Ga2InSc2N5 in #166 by LAK → electron band mass 0.42 m₀
AgKSiF6 in #216 by GGA-PBE → bulk modulus B 39 GPa
NbTi4CrN6 in #164, +1% uniaxial strain along [0001], other dimensions held by GGA-PBEsol → net spin moment 0.18 Bohr magnetons per atom
Fe3Mn2 in #69, -2.4% uniaxial strain along [010] by MEAM (force field) → elastic strain energy 3.989 meV per atom, uniaxial stress (tension positive) -4.350 GPa
stannite Cu2CdSnSe4 in I-42m, -2.4% biaxial strain in the (001) plane by r2SCAN meta-GGA → atomic volume 24.1 Å³/atom [experiment: unstrained Cu2CdSnSe4 (I-42m): volume = 24.26 Å³/atom (diffraction)]
AlMn2Nb in #225 by WC → net spin moment 0.49 Bohr magnetons per atom
SiC in #194, -1% uniaxial strain along [11-20] by non-SCC DFTB (tight binding) → atomic volume 11.5 Å³/atom [experiment: unstrained SiC (R3m): volume = 10.34 Å³/atom (diffraction)]
BaFCl in P4/nmm, -1.5% biaxial strain in the (100) plane by PET-OMat-S (machine-learned potential) → atomic volume 23.9 Å³/atom [experiment: unstrained BaFCl (P4/nmm): volume = 23.25 Å³/atom (diffraction)]
BiSb3S6, ultrathin sheet by LAK (remark: doubtful) → VBM depth below vacuum 6.26 eV
ZrHfSe2Te2, sheet, on the lattice of ZrTiSe2Te2 by DFT-LDA (remark: doubtful) → density of states within about 0.2 eV of the Fermi energy 0.236 states/eV per atom
PbTaCSn in #156 by r2SCAN meta-GGA → density of states within about 0.2 eV of the Fermi energy 0.595 states/eV per atom
SnSi3O8 in P2/m by GGA-PBEsol → atomic volume 8.9 Å³/atom
Mo2WTaP4 in #8, -2% biaxial strain in the (100) plane by GGA-PBE → unit-cell edge length a 8.695 Å, b-axis length 3.191 Å, lattice parameter c 8.425 Å, ρ 9.755 g/cm³, ⟨d_NN⟩ 2.421 Å, shortest Mo nearest-neighbour distance 2.407 Å
Zn2MgO3 in #44, +1.6% biaxial strain in the (001) plane by HSE06@PBE → computed band gap E_g 3.26 eV [experiment: Zn2MgO3 (alloy, P63mc): band gap = 3.99 eV (film, optical transmission)]
tetragonal GaAgS2 by DFT-LDA → C33 93.31 GPa, C44 28.31 GPa, ν (Hill average) 0.367, polycrystalline longitudinal sound velocity 4.739 km/s, polycrystalline transverse sound velocity 2.171 km/s, elastic Debye temperature θ_D 266.2 K [experiment: C33 = 75.8 GPa (chalcopyrite, Brillouin scattering), C44 = 24.9 GPa (average of published measurements), Poisson's ratio = 0.37, Debye temperature = 255 K (T -> 0 K)]
WSeTe, sheet, +2% biaxial strain in its plane by GGA-PBE (remark: without LO-TO splitting) → highest-frequency Γ mode without LO–TO splitting 267 1/cm
Na6O2BrI in #123, -0.5% biaxial strain in the (100) plane by PBE+D4 → electron band mass 0.29 m₀
TiSi5C6 in #156 by GLLB-SC → electron band mass 0.64 m₀
Al2Mg3O6 in #160, at 8 GPa by r2SCAN meta-GGA → computed smallest valence-to-conduction band gap at the same k-point 4.779 eV
BiInS2 in #187 by r2SCAN meta-GGA → density of states within about 0.2 eV of the Fermi energy 0.184 states/eV per atom, mean Fermi speed 4.316 10⁵ m/s
CdB2CGe in #46, at 9 GPa by GGA-PBEsol → atomic volume 12.3 Å³/atom
GaSc6N7 in #71, +1% biaxial strain in the (100) plane, other dimensions held by GGA-PBEsol → ⟨d_NN⟩ 2.217 Å, shortest N nearest-neighbour distance 2.183 Å, longest N bond length in the first coordination shell 2.256 Å
ReVSe4, ultrathin sheet by r2SCAN meta-GGA → m_h* (harmonic average over directions) 1.454 m₀
InN in F-43m by PET-MAD-S 1.6 (machine-learned potential) → atomic volume 15.6 Å³/atom [experiment: InN (P63mc): volume = 15.39 Å³/atom (diffraction)]
HgCdBr4 in #115, +1.5% biaxial strain in the (001) plane, other dimensions held by PBE+D3(BJ) → elastic strain energy 1.294 meV per atom, average of the two in-plane principal stresses (tension taken as positive) 0.517 GPa
Mg3PbS4 in #160, at 3 GPa by GGA-PBEsol → computed band gap E_g 1.39 eV
tetragonal WPbO4, at 6 GPa by GGA-PBE → electron band mass 1.00 m₀
InAgSe2 in #129, +3% biaxial strain in the (001) plane, other dimensions held by GGA-PBEsol (remark: doubtful) → elastic strain energy 17.82 meV per atom
Ge4TeSe3 in #160, at 8 GPa by GGA-PBEsol → relative volume change -11.28 %
cubic TiO2 in #225 by rSCAN → electron band mass 0.82 m₀ [experiment: TiO2 (anatase, I41/amd): electron mass = 1 m_e (smallest effective mass, slightly oxygen-deficient)]
MnSrS3 in #186 by MACE-MPA-0 (machine-learned potential) → atomic volume 20.8 Å³/atom
Pb5CdS6 in C2/m by GGA-PBEsol → atomic volume 24.7 Å³/atom